Calculated properties

Task: estimate the r2SCAN, of the electrons alone, at long wavelengths result for RbMgAlF6 (Imma).
Answer: refractive index anisotropy (Δn) 0.006 and real part of the refractive index 1.388

Q: What does HSE06+D3 give for Zn(NH3)I (C2/m, No. 12)?
A: The ΔH_f is -0.42 eV/atom.

Task: estimate the r2SCAN result for CaYbSn2 (P4/mmm, No. 123).
Answer: theoretical density 6.91 g/cc, energy relative to the most stable decomposition products 45 meV per atom, E_coh 3.35 eV/atom and DOS at the Fermi level 0.42 per eV per atom

Q: What does r2SCAN give for NdTiNbO6 (P21/c, No. 14)?
A: The volume is 12.3 Å³ per atom.

Task: estimate the r2SCAN+rVV10 result for Cs2Te3 (Cmc21, No. 36).
Answer: static dielectric constant ε_0 10.4

Task: estimate the a Pourbaix diagram (r2SCAN, with tabulated energies of ions and oxides) result for Li3MgPd2Si2 (R3m, No. 160) (pH: 7).
Answer: ΔG_pbx (pH 7, 1.23 V) 4.37 eV/atom, proportion of atoms other than O and H forming aqueous or gaseous species at 1.23 V and pH 7 75 % and volume ratio of oxygen-containing solid products to the parent phase at pH 7 and 1.23 V 0.5

Task: estimate the r2SCAN result for CaMgIn4 (P4/mmm, No. 123).
Answer: spectral width of the hyperbolic region 0.00 eV, CIE 1976 a,b chroma 2, lightness L* 93, a* -1, b* value 2 and lowest principal plasma energy 5.73 eV

Task: estimate the HSE06+D3 result for bismuth sulfobromide (Pnma, No. 62).
Answer: ΔH_f -0.62 eV/atom
Experiment gives BiSBr (Pnma) a formation enthalpy of -168 kJ/mol, or -0.581 eV per atom (give or take 0.02, at 298 K, from decomposition pressures).

Task: estimate the r2SCAN result for α-Fe2O3 (R-3c).
Answer: maximum local moment m_max 3.70 μB, saturation magnetization 0.00 T and FM stabilisation energy against the most favourable competing order -398 meV per magnetic atom
When it is measured, the ordered moment is 5 μB (α, corundum, for Fe, approximate, neutron diffraction) and the saturation magnetisation is 0.00314 T (hematite, weak moment from spin canting).

Task: estimate the PBE result for cesium osmiamate (C2/m, No. 12).
Answer: volume 22.9 Å³ per atom
In experiments on CsOsO3N (Pnma), the volume is 20.53 Å³/atom (diffraction).

Task: estimate the r2SCAN result for TiWC2 (P63/mmc, No. 194).
Answer: theoretical density 10.08 g/cc, E_coh 7.35 eV/atom and DOS at the Fermi level 0.09 per eV per atom

Task: estimate the r2SCAN+rVV10 result for NaTlTe2 (I4/mcm, No. 140).
Answer: theoretical density 6.43 g/cc, energy relative to the most stable decomposition products 58 meV per atom and E_coh 2.63 eV/atom